We ran HSE06+D3 on BiCuSCl2 in Cmcm and found that its net spin moment is 0.0 μB per atom.
When LiCaBi in Pnma is calculated with r2SCAN+rVV10, the formation energy from the elements is -1.0 eV atom⁻¹.
Experiment gives TaON (P21/c) a band gap of 2.25 eV (powder, optical). We ran an optimally tuned hybrid with spin-orbit coupling on beta-TaON and found that its calculated Eg is 3.0 eV.
When HgCH4 in P21/m is calculated with HSE06, the calculated lowest direct bandgap is 3.95 eV.
When Ag2SnTe3 in Cmc21 is calculated with HSE06, the mean atomic volume is 34 Å³ per atom.
When P8O17 in P1 is calculated with r2SCAN+D4, the formation energy from the elements is -2.0 eV atom⁻¹.
As measured, LiBiF6 (R-3) has a volume of 13.55 Å³/atom (diffraction). When LiBiF6 in R-3 is calculated with r²SCAN, the mean atomic volume is 13 Å³ per atom.
When Ca3Pd8Sn3 in Pm-3m is calculated with r²SCAN, the mean atomic volume is 21 Å³ per atom.
We ran r²SCAN on Ni3Fe2Te2O12 in R3 and found that its energy gain of noncollinear order over the lowest collinear state is 0.0 meV per magnetic atom, its frozen-geometry noncollinear (NCL) energy gain is 0.0 meV per magnetic atom, its stabilisation energy of non-coplanar magnetic order with respect to the lowest-energy planar or collinear order is 0.0 meV per magnetic atom, its stabilisation energy of the lowest-energy order found (collinear or non-collinear) with respect to the candidate's own magnetic order is 0.0 meV per magnetic atom, its m_net per magnetic atom (spins free to rotate) is 1.60 μ_B and its magnetisation with non-collinear order allowed is 0.47 T.
We ran r2SCAN+U on CoRu2O4 in Fd-3m (remark: the magnetic order is undecided) and found that its largest local moment is 2.44 μ_B, its saturation magnetization is 0.30 T, its absolute DOS spin polarization at EF is 100 % and its energy of the lowest non-ferromagnetic order relative to the ferromagnetic state is -8 meV per magnetic atom.
Experimentally, ZnSO4 (phase not stated) has a formation enthalpy of -982.8 kJ/mol (298 K, anhydrous). We ran r²SCAN on ZnSO4 in R-3 (no spin) and found that its formation energy from the elements is -1.5 eV atom⁻¹.
We ran r²SCAN on NaNbSe2 in P63/mmc and found that its formation energy from the elements is -1.2 eV atom⁻¹.
We ran r²SCAN on NaCa2ReH6 in P21/c and found that its calculated Eg is 2.4 eV.
When P4O10 (R3c) is measured, the formation enthalpy is -2984 kJ/mol (hexagonal, single crystal, 298.15 K, relative to white phosphorus). We ran r2SCAN+D4 on hexagonal P4O10 in R3c and found that its formation energy from the elements is -2.1 eV atom⁻¹.
When KAlTe2 in I4/mcm is calculated with r²SCAN, the calculated lowest direct bandgap is 2.22 eV.
When RbI2Br in Pnma is calculated with G0W0 from r2SCAN (with r2SCAN's spin-orbit coupling added), the calculated Eg^dir (G0W0+SOC) is 3.41 eV and the lowest direct bandgap relative to the fundamental bandgap (one-shot GW with spin-orbit interaction) is 0.00 eV.